Within MACE-MPA-0 (machine-learned potential), beta-GaAlO3 is found to have a volume per atom of 10.2 Å^3/atom.

Within r2SCAN, zincblende CdSe is found to have a volume per atom of 28.8 Å^3/atom. Experimentally, CdSe (P63mc) has a volume of 28.05 Å³/atom (diffraction).

trigonal Cr3O (P-31c) was studied in PBEsol, where its volume per atom equals 9.9 Å^3/atom.

Within r2SCAN, tetragonal SrRuO3 (I4/mcm) is found to have a N(E) within ~0.2 eV of EF of 0.270 states/eV per atom, a spin polarization near EF of -79.80 % and a largest atomic spin magnetic moment of 1.475 Bohr magnetons. Experiment gives SrRuO3 (Pnma) an ordered moment of 1.4 μB (for Ru, neutron powder diffraction).

Within PW91, wurtzite InP is found to have a modulus of rigidity (Hill average) of 31.02 GPa, a Hill Young's modulus EH of 79.47 GPa, an elastic tensor component C11 of 105.0 GPa, an elastic tensor component C12 of 42.87 GPa and an elastic tensor component C13 of 32.23 GPa. Experiment gives InP (F-43m) a shear modulus of 34 GPa and a Young's modulus of 86 GPa.

Within LDA, cubic NbTaMo2 (Fm-3m) (-3% biaxial strain in the (001) plane) is found to have a N(E) within ~0.2 eV of EF of 0.564 states/eV per atom.

Within PBEsol, hexagonal BaCO3 (P63/mmc) is found to have a volume per atom of 13.9 Å^3/atom. When BaCO3 (Pnma) is measured, the volume is 15.19 Å³/atom (diffraction).

monoclinic Pb3ZrTi2O9 (Pm) (-1% uniaxial strain along [010]) was studied in PBEsol, where its volume per atom equals 13.2 Å^3/atom.

cubic BeSO4 (F-43m) was studied in r2SCAN+rVV10, where its ΔEf equals -1.94 eV/atom. Experimentally, BeSO4 (α, I-4) has a formation enthalpy of -288.05 kcal/mol (298 K).

Within RPBE, Bi2P2S3 (R-3m) is found to have a lowest q = 0 optical phonon frequency ν_opt (minus sign if imaginary) of -117.5 cm^-1.

PdCoSi4 (P4/mmm) was studied in BLYP (remark: doubtful: it includes the strain energy of another functional's geometry), where its ΔEf equals -0.06 eV/atom.

Within PBEsol, tetragonal Ba2ZrTiO6 (P4/mmm) is found to have a calculated band gap of 1.83 eV. As measured, Ba2ZrTiO6 (alloy, Pm-3m) has a band gap of 3.3 eV (diffuse reflectance).

ScPO4 (I-4) (+1.6% biaxial strain in the (001) plane) was studied in PBE (remark: without LO-TO splitting), where its ω_max(Γ) equals 1052 cm^-1.

orthorhombic NaLaSn2O6 (Imm2) was studied in r2SCAN (remark: doubtful), where its reciprocal of the direction-averaged inverse hole effective mass equals 1.810 m0.

rhombohedral Cs2HF (R-3m) (+1.2% uniaxial strain along [0001]) was studied in PET-OMAD-S+D3(BJ) (machine-learned potential), where its lowest q = 0 optical phonon frequency ν_opt (minus sign if imaginary) equals 45.42 cm^-1.

Within r2SCAN, orthorhombic AgCu5Sn2 (Pmm2) (+0.8% biaxial strain in the (001) plane) (remark: doubtful: the k-mesh, or the interpolation on it, may be too coarse) is found to have a unit cell dimension b of 5.836 Å, a unit-cell parameter c of 4.718 Å, a shortest Cu nearest-neighbour distance of 2.605 Å and a maximum first-shell Cu–neighbour separation r_max of 3.216 Å.

antiperovskite Fe3GaN (spins alternating (111) planes) was studied in PBE, where its volume per atom equals 10.9 Å^3/atom.

tetragonal MgPb4SSe4 (I4mm) was studied in MACE-MPA-0 (machine-learned potential) (remark: without LO-TO splitting), where its ω_max(Γ) equals 250 cm^-1.

rhombohedral In6GaP2As5 (R3m) was studied in PET-MAD-S 1.6 (machine-learned potential) (remark: without LO-TO splitting), where its ω_max(Γ) equals 322 cm^-1.

tetragonal YGaN2 (I41/amd) was studied in MS2, where its me* equals 0.41 m0.

Within CHGNet 0.3.0 (machine-learned potential), TiCoNiSi6 (I4mm) (+3% uniaxial strain along [100]) is found to have a volume per atom of 14.3 Å^3/atom.

Within PBE, a sheet of LaTe3 (+1% biaxial strain in its plane) is found to have a strain-induced change in total energy of 2.562 meV/atom and an average in-plane stress (tensile positive) of 1.567 N/m.

rhombohedral Mg4Zn3O7 (R-3m) (R-3m order with 29% unlike pairs) was studied in rigid-ion Morse (force field), where its volume per atom equals 9.3 Å^3/atom.

Within r2SCAN, monoclinic CdHfSi2O7 (C2) is found to have a reciprocal of the direction-averaged inverse hole effective mass of 2.401 m0.

monoclinic TiZrO4 (Pc) was studied in RPBE (remark: doubtful), where its me* equals 1.91 m0.

Within rigid-ion Morse (force field), rocksalt ZnO (Fm-3m) (+1% biaxial strain in the (001) plane) is found to have a strain-induced change in total energy of 1.904 meV/atom and a mean in-plane stress σ∥ (positive = tensile) of 3.274 GPa.

Within GW (G₀W₀@PBE), trigonal MgZnO2 (P3m1) (+1.5% biaxial strain in the (0001) plane, other dimensions held) is found to have a calculated minimum direct energy gap of 3.585 eV. Experimentally, MgZnO2 (alloy, P63mc) has a band gap of 4.5 eV (film).

Within PBEsol, Cs2HgSe (Pm-3m) is found to have a relative energy E_rel (reference: Fm-3m ordering) of 70.83 meV/atom.

Within PBE, tetragonal TiMoCoAu (P4mm) (+1.6% biaxial strain in the (001) plane, other dimensions held) is found to have a nearest-neighbor distance averaged over all atoms of 2.651 Å, a shortest Au nearest-neighbour distance of 2.760 Å and a maximum first-shell Au–neighbour separation r_max of 3.217 Å.

Within PBEsol, cubic Ti2C (Fd-3m) is found to have a volume per atom of 13.0 Å^3/atom.

orthorhombic GaAl2N2As (Imm2) was studied in PET-OMat-S (machine-learned potential), where its B0 equals 123 GPa.

Within r2SCAN+rVV10, tetragonal GeO (P4/nmm) (at 0.5 GPa) is found to have a calculated band gap of 0.95 eV.